According to r2SCAN+U, HoFeO₃ (holmium orthoferrite) (Pnma) (remark: 4f levels left out) has a calculated Eg of 2.70 eV. Experimentally, it has a band gap of 2.07 eV (orthorhombic GdFeO3-type perovskite, powder, 300 K, UV-Vis-NIR absorption). At the DFT-r2SCAN level, Na₃BO₃ (sodium orthoborate) (P2₁/c) shows an E_form of -2.14 eV atom⁻¹. At the r2SCAN+rVV10 level, Ga₄SnSb₂Te (I4̄2m) shows an E_form of -0.19 eV atom⁻¹. According to r2SCAN+rVV10, Cu(CO₃)(OH) (P6₃/m) has a net magnetization of 0.00 μ_B/atom. According to DFT-r2SCAN, the Mg₂HgTe₃ (331̄) surface (Cc) has a specific surface energy of 0.30 J m-2. At the DFT-r2SCAN level, Ag₂GeTeS₂ (Cmc2₁) shows a net magnetization of 0.00 μ_B/atom. At the the RPA on the volume (on r2SCAN's orbitals) level, MgAlO(PO₄) (P2₁/c) shows a V0 (RPA) of 12.49 Å3/atom. At the r2SCAN+rVV10 level, Ag2SnSe2S (Cmc21) shows an E_form of -0.27 eV atom⁻¹. At the DFT-r2SCAN level, Mg₂In (P6̄2m) shows a net magnetization of 0.00 μ_B/atom. According to DFT-r2SCAN, CaMgS₂ (R3̄m) has a net magnetization of 0.00 μ_B/atom. According to r2SCAN+D4, the zincblende gallium bismuthide (100) surface (F4̄3m) has a work function Φ of 4.26 eV. At the PBEsol+DMFT at 600 K, paramagnetic level, BaPbMnS₄ (Fdd2) shows a highest DMFT-calculated instantaneous local moment along the quantization axis of 4.74 Bohr magnetons, a largest PM-state long-lived site magnetic moment along one axis calculated with DMFT of 4.71 Bohr magnetons and a paramagnetic DFT+DMFT gap of 1.33 eV. According to r2SCAN+DMFT at 600 K, paramagnetic, Sr3Mn2O7 (I4/mmm) has a highest DMFT-calculated instantaneous local moment along the quantization axis of 3.09 Bohr magnetons, a largest PM-state long-lived site magnetic moment along one axis calculated with DMFT of 2.89 Bohr magnetons and an Eg (DMFT, paramagnetic) of 2.0 eV. At the DFT-r2SCAN level, KCaBO₃ (C2/c) shows an E_form of -2.77 eV atom⁻¹. At the DFT-r2SCAN level, the (100) surface of RuSn (P213) shows a specific surface energy of 1.39 J m-2. At the DFT-HSE06 level, K2GeOS2 (P21/c) shows a calculated Eg of 3.80 eV.